Simulation summary

We ran HSE06@PBE on Sn2MgSe3 (space group P4/nmm) and found that its calculated smallest direct gap is 1.087 eV. When fluorite-type MgF2 is calculated with PBE0@PBE, the calculated smallest direct gap is 10.05 eV. When MgF2 (P42/mnm) is measured, the optical gap is 11.8 eV (single crystal). We ran LDA on InAlSb2 (space group P-4m2) (-2.25% biaxial strain in the (001) plane) and found that its calculated smallest direct gap is 0.608 eV. When a sheet of BN is calculated with WC, the calculated smallest direct gap is 4.661 eV. We ran GW (G0W0@LDA) on 3C-SiC (space group No. 216) (+0.5% biaxial strain in the (001) plane) and found that its calculated smallest direct gap is 5.688 eV. In the lab, unstrained SiC (cubic, F-43m) shows a smallest direct gap of 6.0 eV (300 K). We ran LDA on MoWS3Te (space group No. 156) and found that its calculated smallest direct gap is 0.853 eV. When Ge5SiN8 (space group No. 166) (-1.6% biaxial strain in the (0001) plane) is calculated with PBE0@PBE, the calculated smallest direct gap is 4.138 eV. We ran LDA on TiHfO4 (space group No. 119) (at 10 GPa) and found that its calculated smallest direct gap is 2.573 eV. When HfPbS3 (space group No. 62) (-0.5% uniaxial strain along [010]) is calculated with PBE, the calculated smallest direct gap is 1.544 eV. When SnCl4 (space group P2/c) is calculated with GLLB-SC, the calculated smallest direct gap is 4.459 eV. When wurtzite LiBr is calculated with GW (G0W0@PBE), the calculated smallest direct gap is 7.492 eV. Experiment gives LiBr (rock salt, Fm-3m) a band gap of 7.6 eV (mostly low-temperature values). We ran LAK on Zn2MgO3 (space group No. 156) (P3m1 order with 17% unlike pairs) and found that its calculated smallest direct gap is 1.905 eV. In experiments on Zn2MgO3 (alloy, P63mc), the band gap is 3.99 eV (film, optical transmission). When TiHfS4 (space group No. 11) is calculated with WC, the calculated smallest direct gap is 0.594 eV. When rhombohedral Al4C3 (space group R-3m) (+1.6% biaxial strain in the (0001) plane, other dimensions held) is calculated with PBE, the calculated smallest direct gap is 1.981 eV. We ran PBEsol on HfSiO4 (space group No. 5) and found that its calculated smallest direct gap is 4.885 eV. When TaTl3Se4 (space group No. 217) is calculated with PBE, the calculated smallest direct gap is 2.259 eV. When orthorhombic InLaO3 (space group No. 62) (+0.75% uniaxial strain along [010]) is calculated with HSE06@PBE, the calculated smallest direct gap is 4.015 eV. We ran HSE06@PBE on Li6S2HI (space group No. 5) (+1.5% biaxial strain in the (001) plane) and found that its calculated smallest direct gap is 4.718 eV. When TiMg2GeO6 (space group No. 146) is calculated with GW (G0W0@PBEsol), the calculated smallest direct gap is 5.629 eV. We ran SCAN on Be2K2AsSb (space group No. 187) and found that its calculated smallest direct gap is 1.023 eV. When TiS3 (space group No. 11) (-0.75% biaxial strain in the (001) plane) is calculated with GFN1-xTB (tight binding), the calculated smallest direct gap is 0.674 eV. As measured, unstrained TiS3 (P21/m) has a band gap of 1.3 eV. When In6S7 (space group P21/m) is calculated with HSE06@PBE, the calculated smallest direct gap is 0.584 eV. As measured, it has a band gap of 0.64 eV (single crystal, electrical conductivity and Hall coefficient against temperature). We ran WC on zinc-blende SiGe and found that its calculated smallest direct gap is 1.569 eV. We ran PBEsol+U on TiSiO4 (space group No. 14) (on the lattice of GeSiO4) and found that its calculated smallest direct gap is 1.841 eV. We ran PBEsol on tetragonal BaTiO3 (space group P4mm) (+2.4% biaxial strain in the (110) plane, other dimensions held) and found that its calculated smallest direct gap is 2.243 eV. When unstrained BaTiO3 (P4mm) is measured, the smallest direct gap is 3.05 eV (298 K, optical absorption). We ran PBE0@PBE on NbLiO2 (space group No. 194) and found that its calculated smallest direct gap is 3.097 eV. When InSc5N6 (space group No. 10) (+2% uniaxial strain along [010]) is calculated with PBEsol0, the calculated smallest direct gap is 2.154 eV. We ran PBE+D3(BJ) on Te2As2S (space group C2/m) (+2.4% biaxial strain in the (100) plane) (remark: doubtful: the gap is so narrow that the bands may be crossed or inverted) and found that its calculated smallest direct gap is 0.328 eV. When SnGeN2 (space group No. 46) (+3% biaxial strain in the (010) plane, other dimensions held) is calculated with PBE, the calculated smallest direct gap is 1.664 eV. We ran LDA on α-GeTe (space group R3m) (+1% uniaxial strain along [11-20]) and found that its calculated smallest direct gap is 0.551 eV. We ran PBE0 on KScZr2O6 (space group Amm2) and found that its calculated smallest direct gap is 6.400 eV. We ran PBE+D3(BJ) on Si2N2O (space group Cmc21) (-1.5% biaxial strain in the (001) plane) and found that its calculated smallest direct gap is 5.284 eV.